Calculated properties

InBPAs [P3m1] by r2SCAN (remark: doubtful: it includes the strain energy of another functional's geometry) => ΔE_f 0.10 eV atom⁻¹
β-InSe by vdW-DF-cx => calculated band gap E_g 0.31 eV; vs experiment: band gap 1.34 eV (as the energy of the lowest free exciton, at 17 K, by optical absorption, on a single crystal)
Al by r2SCAN => crystallographic density D_x 2.825 g/cm^3, average nearest-neighbor distance 2.820 angstrom, a-axis length 3.988 angstrom, average nearest-neighbor distance at the 12-coordinate Al site 2.820 angstrom; vs experiment: density 2.7 g/cm³ (cast), a = 4.049 Å (cubic, 300 K)
ordered GeSe0.4Te0.6 [R-3m], pressure: 1.5 GPa by r2SCAN => mean atomic volume 24.1 Å³/atom
ordered AlP0.25As0.75 [Amm2] by PBE => first-shell Al bond distance (max.) 2.487 angstrom
K2GeF6 [P-3m1] by PET-OMAD-S (machine-learned potential) => mean atomic volume 14.3 Å³/atom; vs experiment: volume 14.13 Å³/atom (diffraction)
Y2PTe2S [P-3m1] by SevenNet-0 (machine-learned potential) (remark: doubtful: it relaxed to a cell whose proportions differ from the given one's by over 8%) => G_VRH 32.21 GPa, E_VRH 84.36 GPa, C11 105.8 GPa, C12 40.58 GPa, C13 66.63 GPa, C33 118.6 GPa
HfGeSi2O8 [R3m] by PBEsol => calculated E_g^dir 3.843 eV